In3AlN4 in P-43m was studied in RPBE, where its computed VBM–CBM gap equals 0.37 eV.

Within rev-vdW-DF2, PbO in Cmce (on the lattice of SnO) is found to have a computed VBM–CBM gap of 1.58 eV. In experiments on unstrained PbO (phase not stated), the band gap is 2.8 eV.

ordered Ge0.5Si0.5O2 in P21 (-3% uniaxial strain along [100]) was studied in PBEsol, where its computed VBM–CBM gap equals 4.14 eV.

NiCo3Si8 in Pm-3m was studied in r2SCAN+rVV10, where its computed VBM–CBM gap equals 0.00 eV.

Within PBEsol, ZrSiGe2O8 in P-1 is found to have a computed VBM–CBM gap of 1.83 eV.

ReSSe in P63mc was studied in HSE06, where its computed VBM–CBM gap equals 0.00 eV. Experiment gives ReSSe (alloy, P-1) an optical gap of 1.39 eV (exciton peak in optical absorption).

ordered In0.5Ga0.25Al0.25N in Pm was studied in PBE+D3, where its computed VBM–CBM gap equals 0.84 eV.

An isolated sheet of Sn3S2Se4 (+1.6% biaxial strain in its plane) was studied in HSE06, where its computed VBM–CBM gap equals 1.63 eV.

YTlTe2 in I4/mcm was studied in PBEsol, where its computed VBM–CBM gap equals 0.46 eV.

CoZrHfP in P21/m was studied in PBEsol, where its computed VBM–CBM gap equals 0.00 eV.

Sn3CuAu2 in P-3m1 (+1% uniaxial strain along [1-100]) was studied in PBEsol, where its computed VBM–CBM gap equals 0.00 eV.

Zr2LaNaO6 in P4/mmm (at 4 GPa) was studied in WC, where its computed VBM–CBM gap equals 3.05 eV.

NbRb3S4 in I-42m (on the lattice of Rb3NbSe4) was studied in HSE06@PBE, where its computed VBM–CBM gap equals 3.64 eV.

Within r²SCAN, CdS in R3m (started as R3m (form 2)) is found to have a computed VBM–CBM gap of 1.50 eV. When CdS (wurtzite, P63mc) is measured, the band gap is 2.53 eV (300 K).

MgNa2F4 in I4/mmm was studied in HSE06@PBE, where its computed VBM–CBM gap equals 8.10 eV.

ordered Mg0.75Hg0.25S0.5Se0.5 in Cm was studied in HSE06@PBE, where its computed VBM–CBM gap equals 2.22 eV.

Within HSE06, Cu8Ca3 in Im-3m is found to have a computed VBM–CBM gap of 0.00 eV.

WZ InP was studied in GW (G0W0 from PBE), where its computed VBM–CBM gap equals 1.27 eV. Measurements on InP (P63mc) find a band gap of 1.42 eV (nanostructure, 300 K, photoluminescence).

ordered Hf0.5Zr0.5SiO4 in I-4 was studied in PBEsol, where its computed VBM–CBM gap equals 4.35 eV.

TiSi2C3 in I-4m2 (-1% biaxial strain in the (001) plane) was studied in LDA (VWN), where its computed VBM–CBM gap equals 0.76 eV.

Within LDA, 2H-WSe2 in P63/mmc (+0.8% biaxial strain in the (0001) plane) is found to have a computed VBM–CBM gap of 0.82 eV. When WSe2 (P63/mmc) is measured, the band gap is 1.2 eV (n-type).

Sn2AsI in Pmc21 was studied in r2SCAN+rVV10, where its computed VBM–CBM gap equals 0.00 eV.

Within HSE06@PBE, ordered MoS1.5Se0.5 in Pmm2 (+1.2% biaxial strain in the (010) plane) is found to have a computed VBM–CBM gap of 1.13 eV. In experiments on MoS1.5Se0.5 (alloy, P63/mmc), the optical gap is 1.79 eV (1 layer, photoluminescence).

ordered W0.5Mo0.5SeTe in P3m1 (-2.4% uniaxial strain along [1-100]) was studied in BLYP, where its computed VBM–CBM gap equals 0.43 eV.

Within PBEsol, CoRuGeSi in Pmm2 (on the lattice of CoNiGeSi) is found to have a computed VBM–CBM gap of 0.00 eV.

Within HSE06@PBE, ZrSiO4 in I41/amd (+1.5% biaxial strain in the (001) plane, other dimensions held) is found to have a computed VBM–CBM gap of 6.72 eV. As measured, unstrained ZrSiO4 (I41/amd) has a band gap of 7.1 eV (estimate from synchrotron-excited luminescence spectra).

Within r²SCAN, InTi2S4I in P4/mmm is found to have a computed VBM–CBM gap of 0.00 eV.

Within PBE, LaYAl2O6 in I-42m (+3% biaxial strain in the (001) plane) is found to have a computed VBM–CBM gap of 3.85 eV.

NiTiGe in Pnma (+2.4% biaxial strain in the (010) plane, other dimensions held) was studied in AM05, where its computed VBM–CBM gap equals 0.00 eV.

Within HSE06@PBE, ordered In0.5Ga0.5P in P3m1 is found to have a computed VBM–CBM gap of 1.44 eV. When In0.5Ga0.5P (phase not stated) is measured, the band gap is 1.83 eV (p-type layer in tandem cell).

ordered LiTa0.5Nb0.5S3 in R3 was studied in LDA, where its computed VBM–CBM gap equals 0.77 eV.

ordered Pb2Hf0.5Zr0.5SnO6 in Amm2 (+1% biaxial strain in the (100) plane, other dimensions held) was studied in r²SCAN, where its computed VBM–CBM gap equals 2.79 eV.